First-principles data

La4Ni3O10 [Cmce] by PBE+U => volume 12.8 Å³/atom; vs experiment: volume = 12.16 Å³/atom (diffraction)
kagome CsTi₃Bi₅ by r2SCAN meta-GGA => volume 31.6 Å³/atom
M-type hexaferrite BaM by BLYP => volume 11.3 Å³/atom; vs experiment: volume = 10.75 Å³/atom (diffraction)
Cu₃SbSe₃ [No. 62] by LAK => volume 22.6 Å³/atom; vs experiment: volume = 20.70 Å³/atom (diffraction)
hexagonal Sc3In [P63/mmc] by HSE06 hybrid DFT => volume 23.2 Å³/atom; vs experiment: volume = 23.13 Å³/atom (diffraction)
SbF3 [Ama2] by DFT-LDA => volume 14.3 Å³/atom; vs experiment: volume = 16.76 Å³/atom (diffraction)
epsilon-Cu₃Sn [No. 63] by AM05 => volume 13.8 Å³/atom; vs experiment: volume = 14.29 Å³/atom (293 K, diffraction)
1T-titanium(IV) selenide by RPBE (remark: it relaxed far from the starting structure) => volume 30.7 Å³/atom; vs experiment: volume = 21.80 Å³/atom (diffraction)
HoIr [No. 221] by PBE+D3 => volume 19.2 Å³/atom; vs experiment: volume = 19.36 Å³/atom (diffraction)
ZnAl2O4 spinel [Fd-3m] by SCAN => volume 9.4 Å³/atom; vs experiment: volume = 9.46 Å³/atom (diffraction)
cubic dimagnesium stannide by vdW-DF3-opt2 => volume 25.8 Å³/atom; vs experiment: volume = 25.73 Å³/atom (diffraction)
K [Im-3m] by optB88-vdW => volume 68.8 Å³/atom; vs experiment: volume = 72.23 Å³/atom (78 K, diffraction)